Computed values

* L12 LuAl₃ (Pm-3m): r²SCAN D(E) averaged from about 0.2 eV below to about 0.2 eV above EF 0.285 states/eV per atom, modulus of rigidity (Hill average) 75.02 GPa, polycrystalline Young's modulus (Hill) 175.5 GPa, elastic stiffness constant C11 184.6 GPa, elastic stiffness constant C12 40.39 GPa, elastic stiffness constant C44 77.04 GPa
* ScAlN₂ (P3m1): PBEsol mass density 3.396 g/cm3, ⟨dNN⟩ 1.939 Å, unit-cell edge length a 3.326 Å, c 5.102 Å, mean distance d_avg of the 4 nearest atoms from the Sc site 2.045 Å
* rock-salt CaSe (Fm-3m): PBEsol on HSE06 bands+SOC μn (directional avg., T = 300 K) 75.36 cm² V⁻¹ s⁻¹, direction-averaged hole drift mobility at 300 K 45.15 cm² V⁻¹ s⁻¹
* CsCl-type ZnY: PET-OMat-S (machine-learned potential) volume per atom 22.9 Å^3/atom; vs measured: volume = 22.90 Å³/atom (diffraction)
* HgZn₂Se₂Te (P3m1): PBE ΔEf -0.47 eV atom⁻¹
* TaSi₂C₃ (P3m1): PBE D(E) averaged from about 0.2 eV below to about 0.2 eV above EF 0.391 states/eV per atom
* B₂NAs (P-4m2), +2% biaxial strain in the (100) plane: revTPSS volume per atom 9.9 Å^3/atom
* hcp titanium: EAM (force field) volume per atom 17.9 Å^3/atom; vs measured: volume = 17.66 Å³/atom (diffraction)
* LiI (Fm-3m), +1.5% biaxial strain in the (001) plane: mBJ average electron effective mass 0.59 mₑ
* B1 scandium mononitride, +1.5% biaxial strain in the (001) plane: SevenNet-l3i5 (machine-learned potential) softest optical mode frequency at q = 0 (negative if unstable) 278.7 cm-1
* AgAu2 (I4/mcm): SevenNet-0 (machine-learned potential) volume per atom 19.0 Å^3/atom
* elemental sodium (Na) (P6₃/mmc): r²SCAN ρ0λ within the basal plane 14.28 10⁻¹⁶ Ω m², c-axis resistivity–mean free path product 14.26 10⁻¹⁶ Ω m²
* AgAl (P3m1): PBEsol mass density 6.860 g/cm3, ⟨dNN⟩ 2.719 Å, unit-cell edge length a 2.922 Å, c 8.827 Å, mean distance d_avg of the 12 nearest atoms from the Al site 2.836 Å
* TlSe-type thallium indium telluride (I4/mcm): PBEsol compression modulus 27 GPa; vs measured: bulk modulus = 19.4 GPa (tetragonal TlSe-type (B37), powder, high-pressure synchrotron XRD)
* TiAl3-type TaGa₃, on the lattice of TaAl3: r²SCAN polycrystalline P-wave velocity 4.983 km s⁻¹, shear sound speed (polycrystalline) 2.933 km s⁻¹, Debye characteristic temperature from elastic data 386.9 K
* cadmoselite (cadmium(II) selenide): PBEsol modulus of rigidity (Hill average) 14.81 GPa, polycrystalline Young's modulus (Hill) 40.60 GPa, elastic stiffness constant C11 73.00 GPa, elastic stiffness constant C12 44.56 GPa, elastic stiffness constant C13 38.03 GPa; vs measured: shear modulus = 15.29 GPa (polycrystal, 295 K, from pulse-echo speeds of sound), Young's modulus = 42 GPa, C11 = 70.46 GPa (hexagonal, single crystal, 298 K), C12 = 46.09 GPa (wurtzite, single crystal, 298 K, adiabatic), C13 = 38.9 GPa (hexagonal, single crystal, 298 K)
* YPd2Si2 (I4/mmm): PBEsol+SOC D(E) averaged from about 0.2 eV below to about 0.2 eV above EF 0.499 states/eV per atom
* Ru₂Ir (P-3m1): LDA+SOC D(E) averaged from about 0.2 eV below to about 0.2 eV above EF 0.922 states/eV per atom, mean Fermi speed 5.860 10⁵ m/s
* Na2Te (Fm-3m), -1% uniaxial strain along [001]: PBE volume per atom 32.6 Å^3/atom; vs measured: unstrained Na2Te (Fm-3m): volume = 32.42 Å³/atom (diffraction)
* InAlP2 (P3m1): PET-OMAD-S (machine-learned potential) compression modulus 73 GPa
* VMo₃N₄ (P-6m2): r²SCAN D(E) averaged from about 0.2 eV below to about 0.2 eV above EF 0.473 states/eV per atom, modulus of rigidity (Hill average) 206.9 GPa, polycrystalline Young's modulus (Hill) 522.2 GPa, elastic stiffness constant C11 653.9 GPa, elastic stiffness constant C12 177.4 GPa, elastic stiffness constant C13 211.5 GPa
* Li8SeO3 (Pm-3m): PBEsol static dielectric constant κ 11.8
* galena (lead sulphide): WC ΔEf -0.65 eV atom⁻¹; vs measured: formation enthalpy = -100 kJ/mol (298 K)
* BAlSb₂ (R3m): PBEsol mass density 4.981 g/cm3, ⟨dNN⟩ 2.386 Å, unit-cell edge length a 4.001 Å, c 20.30 Å, mean distance d_avg of the 4 nearest atoms from the B site 2.379 Å